Simulation summary

Task: estimate the HSE06@PBE result for Ag4Zn2Si2S7O [P1].
Answer: calculated electronic band gap 2.78 eV

Q: What does DFT-r2SCAN give for LuGaO3 (lutetium gallium oxide) [R3c]?
A: The calculated electronic band gap is 4.12 eV.

Q: What does AM05 give for rubidium dihydrogen phosphate [P2_1/m]?
A: The calculated electronic band gap is 5.11 eV.

Q: What does HSE06@PBE give for the beta-GaAlO3 (1 0 0) surface (t_film = 5.9 Å)?
A: The calculated electronic band gap is 4.70 eV.
As measured, GaAlO3 (alloy, R-3c) has a band gap of 6.45 eV (film, XPS energy-loss onset).

Q: What does DFT-HSE06 give for the LiBGeO4 (1 0 0) surface [I-4] (t_film = 11.3 Å)?
A: The calculated electronic band gap is 5.34 eV.

Q: What does DFT-r2SCAN give for the chalcopyrite zinc tin antimonide (1 1 0) surface (t_film = 8.9 Å)?
A: The calculated electronic band gap is 0.18 eV.
Experiment gives bulk ZnSnSb2 (I-42d) a band gap of 0.4 eV.

Task: estimate the HSE06@PBE result for Mg3ZnSi2O8 [P-3m1].
Answer: calculated electronic band gap 6.00 eV

Task: estimate the PBE+D4 result for B1 aluminum nitride.
Answer: calculated electronic band gap 4.58 eV
In the lab, AlN (P63mc) shows a band gap of 6.23 eV (300 K).

Task: estimate the DFT (LDA) result for P2Te3 [Pnma].
Answer: calculated electronic band gap 0.26 eV

Q: What does HSE06@PBE give for the SiC3 (11-20) surface [R3m] (t_film = 5.6 Å)?
A: The calculated electronic band gap is 1.20 eV.

Task: estimate the HSE06@PBE result for the (0 1 0) surface plane of NaLiS2 (sodium lithium sulfide) [C2/m] (t_film = 9.2 Å).
Answer: calculated electronic band gap 2.44 eV

Task: estimate the DFT-HSE06 result for hafnium titanate [P2_12_12].
Answer: calculated electronic band gap 4.37 eV
Experimentally, HfTiO4 (orthorhombic, Pbcn) has an optical gap of 3.42 eV (film, annealed, indirect allowed transition, XPS Hf:Ti 0.38:0.62, optical absorption).

Q: What does HSE06@PBE give for the (11-20) surface of Sn2SeTe [R-3m] (8.7 Å film)?
A: The calculated electronic band gap is 0.90 eV.

Task: estimate the DFT-PBE result for the intermetallic NiAl4 (1 1 0) surface [I4/m] (t_film = 4.3 Å).
Answer: calculated electronic band gap 0.00 eV

Task: estimate the PBE0@PBE result for SnGe3S6Se2 [P1].
Answer: calculated electronic band gap 3.72 eV

Task: estimate the DFT-PBE result for the (11-20) surface of GaAlSb2 [R3m] (4.3 Å film).
Answer: calculated electronic band gap 1.31 eV